V₂SbTeS (P2₁/m, No. 11)
functional: PBEsol
density of states within about 0.4 eV of the Fermi level: 0.620 states/eV per atom

MgO (Fm-3m)
functional: LDA
lattice constant a: 4.162 Å
density: 3.714 g/cm³
mean distance to the nearest neighbour: 2.081 Å
shortest distance between two atoms: 2.081 Å
measured: a = 4.213 Å (face-centred cubic), density 3.58 g/cm³ (magnesia)

Zn₂BaAs₂, thin film exposing the (101) face, ≈12-Å-thick layer, indices in the ordered crystal's lattice basis
functional: PBEsol
electron affinity: 4.12 eV

MgCd2PAs (P3m1), (11-20) surface, 8.4 Å film
functional: LDA
ionization energy: 4.67 eV

LaN₃O₆ (R3m, No. 160), C atom occupying a N lattice site, doped with 16.7% carbon
functional: PBEsol+D3
calculated widest gap near the Fermi level: 1.012 eV
calculated gap between filled and empty levels: 1.012 eV

MnFeAl2F10 (C2/m)
functional: PBEsol
energy of formation: -3.07 eV/atom

Te₅Se(100) slab (P2, No. 3), 5.8 Å thick film
functional: PBEsol+D3(BJ)
remark: doubtful: it includes the strain energy of another functional's geometry
surface energy: 0.69 J/m2

Fe2CoNiB4 (Pm), Mn substituting for Fe (site 1 of 2), 1 in 8
functional: r²SCAN
remark: doubtful
density of states within about 0.4 eV of the Fermi level: 0.447 states/eV per atom
spin polarisation near the Fermi level: -14.42 %
net spin moment of the cell: 9.603 μB
largest spin moment on one atom: 1.859 μB

SnGeO₄ (P2/c, No. 13), neutral Ge monovacancy, 24-atom simulation cell
functional: r²SCAN
mean outward shift of the defect site's first shell of neighbours: 0.135 Å
largest shift of a host atom: 0.258 Å

copper indium telluride(110) slab (I4̄2d, No. 122), 8.7 Å thick film
functional: PBE
remark: doubtful: it includes the strain energy of another functional's geometry
surface energy: 0.26 J/m2

AlGaCu₂Se₄ (I4̄, No. 82), Sb atom occupying a Se lattice site, 1 out of 16
functional: LDA
lattice constant a: 5.509 Å
lattice constant c: 11.08 Å
mean distance from the doped site to its 4 nearest neighbours: 2.512 Å
change in volume per atom: 1.456 %

Ir₂RuSi₆ (P3̄m1, No. 164), neutral Ir monovacancy, 36-atom simulation cell
functional: r²SCAN
density of states within about 0.4 eV of the Fermi level: 0.321 states/eV per atom

lead chromate(010) slab (Cmmm, No. 65), 13.4 Å thick film
functional: PBEsol
surface energy: 0.50 J/m2

NbGeSb (P4/nmm, No. 129), As atom occupying a Sb lattice site, 1 out of 8
functional: PBEsol
density of states within about 0.4 eV of the Fermi level: 0.277 states/eV per atom

Ti2MnCo (Fm-3m), W substituting for Ti, 1 in 16
functional: rSCAN
density of states within about 0.4 eV of the Fermi level: 0.467 states/eV per atom
spin polarisation near the Fermi level: 46.98 %
largest spin moment on one atom: 0.992 μB

H₄FeO₂Cl₂ (C2/m, No. 12)
functional: PBE
lattice constant b: 8.534 Å
lattice constant c: 3.545 Å
density: 2.291 g/cm³
mean distance to the nearest neighbour: 1.378 Å
β of the conventional cell: 103.3 °
shortest distance between two atoms: 0.986 Å
measured: a = 7.352, b = 8.561, c = 3.637 Å (298 K, X-ray powder diffraction, on the paper's own axes), density 2.358 g/cm³